Task: estimate the r2SCAN result for the Zr₆RuOs₂ (100) surface (I4/mcm).
Answer: WF 3.70 eV

Q: What does r2SCAN give for the (100) surface of AlSbO4 (Cmmm)?
A: The specific surface energy is 0.81 J m⁻².

Task: estimate the r2SCAN+U result for PtVO4 (C2/m) (remark: the magnetic order is undecided).
Answer: largest site-resolved magnetic moment 0.79 μ_B, magnetization 0.00 T and min(E_non-FM) − E_FM 0.0 meV per magnetic atom

Q: What does r2SCAN give for Mg2HgTe3 (P61)?
A: The volume is 34.4 Å^3/atom.

Task: estimate the a learned potential, harmonic, on a structure that the potential relaxed and DFT didn't result for CaSO4 (P21/c).
Answer: lowest Γ-point optical phonon frequency from a machine-learned potential (negative if imaginary) 67 cm⁻¹, highest Γ-point phonon frequency without LO-TO splitting (machine-learning potential) 1269 cm⁻¹, lowest cell-doubling zone-boundary phonon frequency (MLIP, imaginary modes shown as negative) 49 cm⁻¹, MLIP minimum phonon frequency ω_min (negative if imaginary, otherwise 0) 0 cm⁻¹, highest phonon frequency from a machine-learned interatomic potential 1303 cm⁻¹ and mean phonon frequency ⟨ω⟩ (MLIP) 501 cm⁻¹
In experiments on CaSO4 (Cmcm), the highest zone-centre phonon is 1160 cm⁻¹ (Raman).

Q: What does r2SCAN, with HSE06's ε∞ give for marcasite LiO2 (Pnnm)?
A: The maximum zone-center phonon frequency with LO-TO splitting is 1232 cm⁻¹ and the reciprocal effective permittivity for polarons (1/ε∞ − 1/ε0) is 0.216.

Task: estimate the r2SCAN result for Sc₅Zr₂TiN₈ (R3̄m).
Answer: density 5.22 g/cm^3, decomposition energy (negative if stable) 24 meV per atom, crystal binding energy relative to isolated atoms 6.76 eV per atom and density of states at the Fermi energy 0.21 per eV per atom

Task: estimate the r2SCAN result for the (001) surface of Zr6ReOs2 (Cmcm).
Answer: WF 4.11 eV

Q: What does G0W0 with spin-orbit coupling give for Mo2SiSe2S4 (P-3m1)?
A: The calculated band-gap energy is 1.46 eV.

Task: estimate the r2SCAN result for Sc₂MoTc₃ (P6₃/mmc).
Answer: calculated band-gap energy 0.00 eV

Task: estimate the r2SCAN+U result for HoCu₃CrTi₃O₁₂ (P1) (remark: 4f moments left out).
Answer: largest site-resolved magnetic moment 2.25 μ_B, magnetization 0.00 T and min(E_non-FM) − E_FM -21 meV per magnetic atom

Q: What does Boltzmann equation in PET-MAD, on a structure that the potential relaxed and DFT didn't give for YIrO₃ (Cmcm) (temperature: 300)?
A: The wave-like tunneling fraction of κ_L at 300 K from the Boltzmann transport equation with a machine learning potential is 1.07 %, the MLIP-BTE ratio of four-phonon to total scattering for heat-conducting modes at T = 300 K is 5.1 %, the phonon MFP at 50% of cumulative κ_L at 300 K from the Boltzmann transport equation with an MLIP is 44.8 nm, the BTE-calculated a-axis lattice thermal conductivity κ_L at T = 300 K using a machine learning potential (MLP) is 27.66 W/m·K, the phononic thermal conductivity κ_ph parallel to the crystallographic b axis at 300 K from the BTE with a machine learning potential (MLP) is 14.28 W/m·K and the κ_ph ∥ c (300 K, BTE, ML potential) is 20.35 W/m·K.